Q: What does r²SCAN give for monoclinic V5Pt [C2/m, #12]?
A: The volume is 13 Å³/atom.

Q: What does rVV10 give for CO2 [P42/mnm] (at 1.5 GPa)?
A: The volume is 13 Å³/atom.
Measurements on CO2 (Pa-3) at ambient pressure find a volume of 14.82 Å³/atom (150 K, diffraction).

Q: What does LDA give for cubic PbMoF6 [Fm-3m, #225]?
A: The volume is 21 Å³/atom.

Q: What does LDA give for CaAuBi [P63/mmc]?
A: The volume is 25 Å³/atom.
Measurements on CaAuBi (F-43m) find a volume of 26.80 Å³/atom (diffraction).

Task: estimate the r²SCAN result for In5SnSb2AsTe [P1].
Answer: volume 34 Å³/atom

Task: estimate the PBEsol result for LaCoGeN [P4/nmm].
Answer: volume 16 Å³/atom

Task: estimate the PET-MAD-S 1.6+D3(BJ) (machine-learned potential) result for Po3AsP [P2/c] (+2.25% biaxial strain in the (100) plane).
Answer: volume 30 Å³/atom

Task: estimate the HSE06 result for SrAg2SeTe [P3m1].
Answer: volume 27 Å³/atom

Q: What does N12 give for orthorhombic Pb2Sn2SeS3 [Cmmm, #65] (+1% uniaxial strain along [001])?
A: The volume is 26 Å³/atom.

Q: What does PET-OMat-S (machine-learned potential) give for rhombohedral Hf3Zr2O10 [R-3m, #166]?
A: The volume is 11 Å³/atom.

Task: estimate the PBEsol result for orthorhombic HfSc2Pt2Ag3 [Amm2, #38] (at 20 GPa).
Answer: volume 16 Å³/atom

Q: What does r²SCAN give for tetragonal MgLa2Zn3 [P4/mmm, #123]?
A: The volume is 23 Å³/atom.

Q: What does r²SCAN give for rhombohedral BaPb3 [R-3m, #166] (+0.8% biaxial strain in the (0001) plane)?
A: The volume is 35 Å³/atom.

Task: estimate the PBEsol result for TaNi2Si2 [I4/mmm].
Answer: volume 13 Å³/atom

Task: estimate the r²SCAN+D3(BJ) result for monoclinic C14H8S2 [P2_1/c, #14] (at 4 GPa).
Answer: volume 9 Å³/atom

Task: estimate the PET-OMAD-S (machine-learned potential) result for delafossite YCuO2 [R-3m, #166] (-1.2% biaxial strain in the (10-10) plane).
Answer: volume 15 Å³/atom

Task: estimate the PBEsol result for Be2Ge [Fm-3m].
Answer: volume 13 Å³/atom

Q: What does mBEEF give for trigonal Na2Nb2Se3Te [P3m1, #156]?
A: The volume is 21 Å³/atom.

Task: estimate the rev-vdW-DF2 result for trigonal Sn3S4SeTe [P3m1, #156].
Answer: volume 25 Å³/atom

Q: What does PET-MAD-S 1.6 (machine-learned potential) give for tetragonal InGa2 [I4/mmm, #139] (+3% uniaxial strain along [100])?
A: The volume is 21 Å³/atom.

Q: What does PBEsol+D3 give for RbLiGeF6 [P312] (+2% biaxial strain in the (11-20) plane)?
A: The volume is 15 Å³/atom.

Task: estimate the r²SCAN result for monoclinic In2BiSb [P2_1/m, #11] (+1.5% biaxial strain in the (100) plane) (remark: doubtful: it relaxed to a cell whose proportions differ from the given one's by over 8%).
Answer: volume 31 Å³/atom

Q: What does PBEsol give for rhombohedral Pb2Cd2SnSe5 [R3m, #160]?
A: The volume is 26 Å³/atom.

Q: What does r²SCAN give for rhombohedral Y4Zn3In [R-3m, #166]?
A: The volume is 24 Å³/atom.

Task: estimate the r²SCAN result for tetragonal TaRu2Al2Ge [I4/mmm, #139].
Answer: volume 14 Å³/atom

Task: estimate the r²SCAN result for Ta2Pd4Au3 [C2/m].
Answer: volume 16 Å³/atom

Q: What does r²SCAN give for orthorhombic TaPtSi [Pnma, #62] (+0.75% biaxial strain in the (001) plane)?
A: The volume is 15 Å³/atom.

Q: What does r²SCAN+D3(BJ) give for B3N2P [Fmm2] (at 3 GPa)?
A: The volume is 11 Å³/atom.

Q: What does r²SCAN give for cubic CdSc2O4 [Fd-3m, #227] (at 4 GPa)?
A: The volume is 13 Å³/atom.

Task: estimate the r²SCAN result for tetragonal Pd2CuIn [P4/mmm, #123].
Answer: volume 15 Å³/atom

Q: What does PBEsol give for tetragonal ReNi5Al [P4/mmm, #123]?
A: The volume is 12 Å³/atom.

Q: What does r²SCAN+rVV10 give for MnGa2S2Se2 [P1]?
A: The volume is 23 Å³/atom.